Computed values

Compound  Space group  System  Functional  Remark  Result  experiment
BaSnO2  C2/c  -  r2SCAN meta-GGA  -  largest principal effective mass of holes 2.91 m_0; energy separation to the next band at the valence band maximum 0.78 eV; minimum interband spacing to the next-higher band over near-edge electron states 0.91 eV; minimum VB1–VB2 splitting over states near the VBM 0.39 eV  -
monoclinic Rh2CaO4  P2/m  temperature: 300, grain: 20  Boltzmann equation in PET-MAD, on a structure that the potential relaxed and DFT didn't  -  average lattice thermal conductivity at 300 K from the Boltzmann transport equation with a machine-learned potential 25.28 W/(m·K); κL along the highest-κL direction (BTE, MLIP, 300 K) 39.74 W/(m·K); smallest principal value of the MLIP-based BTE lattice thermal conductivity tensor at 300 K 8.52 W/(m·K); max-to-min anisotropy ratio of the phonon thermal conductivity at 300 K from BTE calculations with a machine-learned force field 4.67; isotopically pure mean κL at 300 K (MLIP, BTE) 25.59 W/(m·K); phonon ⟨Γ/ω⟩ at 300 K (MLIP, BTE) 0.7 %  -
orthorhombic MgTb2SrO5  Immm  -  r2SCAN meta-GGA  4f moments left out  total magnetic moment per atom 0.00 Bohr magnetons per atom  -
tetragonal cadmium diarsenide (CdAs2)  I4122  -  HSE06 hybrid DFT  -  formation energy per atom -0.13 eV atom⁻¹  formation enthalpy -17.5 kJ/mol (tetragonal, 298 K)
Tl4BaS3  R-3m  -  r²SCAN+rVV10  -  atomic volume 30.5 A^3/atom  -
tetragonal YSbTe  P4/nmm  -  r²SCAN+rVV10  -  solar absorptance of a flat surface 51 %; quasi-static Q_LSPR (−ε1/ε2) at 633 nm 0.00; spectral reflectance at 633 nm 37 %  -
verneite (Al2Ca3Na2F14)  -  -  r2SCAN meta-GGA  -  atomic volume 12.6 A^3/atom  volume 12.85 Å³/atom (diffraction)
half-Heusler CoNbSb  F-43m  -  r2SCAN meta-GGA  -  solar absorptance of a flat surface 53 %; quasi-static Q_LSPR (−ε1/ε2) at 300 nm 0.14; spectral reflectance at 300 nm 52 %; T_vis (daylight, 10 nm thick film) 12 %  -
orthorhombic YBF  Cmcm  -  r²SCAN+rVV10  -  total magnetic moment per atom 0.00 Bohr magnetons per atom  -
GeNbS4  Amm2  -  r2SCAN meta-GGA  -  formation energy per atom -0.78 eV atom⁻¹  -
SbSI  P3m1  -  derived from G0W0@r²SCAN (with r²SCAN's spin-orbit coupling added)  -  theoretical absolute difference between the G0W0+SOC band gap and 1.7 eV 0.08 eV  -
monoclinic Sb2O6S  C2  orbitals: O S Sb  r²SCAN+D4  -  Sb p-projected share of the highest occupied states of the isolated monolayer 27 %; relative O-s weight at the conduction band edge of the isolated layer 12 %; relative O-p weight at the conduction band edge of the isolated layer 9 %; relative S-s weight at the conduction band edge of the isolated layer 0.0 %; relative S-p weight at the conduction band edge of the isolated layer 2 %; relative Sb-s weight at the conduction band edge of the isolated layer 1 %  -
ThSeS  P42/mmc  -  HSE06 hybrid DFT  -  formation energy per atom -2.08 eV atom⁻¹  -
Zr2Zn3Ga3  Fmmm  -  r2SCAN meta-GGA  -  atomic volume 16.4 A^3/atom  -
tetragonal CuSc2H  I-4m2  -  r2SCAN meta-GGA  -  atomic volume 15.0 A^3/atom  -
orthorhombic potassium graphite (KC8)  Pmmm  -  r2SCAN meta-GGA  -  calculated density 1.99 g/cm³; atomisation energy per atom 6.91 eV atom⁻¹; N(EF) 0.249 per eV per atom  -
NaAg  Pm-3m  -  r2SCAN meta-GGA  -  total magnetic moment per atom 0.00 Bohr magnetons per atom  -
tetragonal CdBa3  P4/mmm  -  r2SCAN meta-GGA  -  calculated density 4.16 g/cm³; atomisation energy per atom 1.97 eV atom⁻¹  -
orthorhombic SnCaLi2S4  Pmn21  -  a learned potential, harmonic, on a structure that the potential relaxed and DFT didn't  -  lowest zone-center optical phonon frequency (MLIP, imaginary shown as negative) 54 cm-1; maximum phonon frequency at Γ from a machine-learned interatomic potential (no NAC) 418 cm-1; lowest phonon frequency at cell-doubling wavevectors from a machine-learning potential (negative if imaginary) -20 cm-1; imaginary soft-mode frequency from an ML potential (most negative value, 0 if none) -23 cm-1; upper limit of the phonon spectrum predicted by an ML potential 453 cm-1  -
rhombohedral thorium nitride fluoride (ThNF)  R-3m  -  HSE06, of the electrons alone, at long wavelengths  -  optical anisotropy Δn 0.247; refraction index 2.149  -
orthorhombic BiAgK2  Cmcm  -  r²SCAN with spin-orbit coupling  -  conduction-band-edge spin splitting calculated with r²SCAN 0.000 meV; spin splitting at the top of the valence band with the r2SCAN meta-GGA 0.000 meV; r²SCAN linear spin-splitting constant α_CBM 0.00 eV Å; r²SCAN linear spin-splitting constant α_VBM 0.00 eV Å; ΔE_valley (VBM, r2SCAN) 0.000 meV  -
Tl2NiMnO6  P21/m  -  r²SCAN+U  -  minimum VB1–VB2 splitting over states near the VBM 0.35 eV; lowest hole effective mass in any crystal direction 1.06 m_0; largest principal effective mass of holes 8.20 m_0; energy separation to the next band at the valence band maximum 0.42 eV; energy of the lowest opposite-spin conduction state above the conduction band minimum 0.00 eV; energy separation between the VBM and the opposite-spin valence band edge 0.00 eV  -
hexagonal Co2Y2I  P63/mmc  -  r²SCAN+rVV10  -  width of the spectral range with hyperbolic behavior 0.17 eV; CIELAB chroma C*ab 1; CIELAB L* 72; CIELAB a* 0.00; color coordinate b* 1; minimum plasma energy over polarizations 0.46 eV  -
orthorhombic WK2P2  Ibam  -  r²SCAN+rVV10  -  total magnetic moment per atom 0.00 Bohr magnetons per atom  -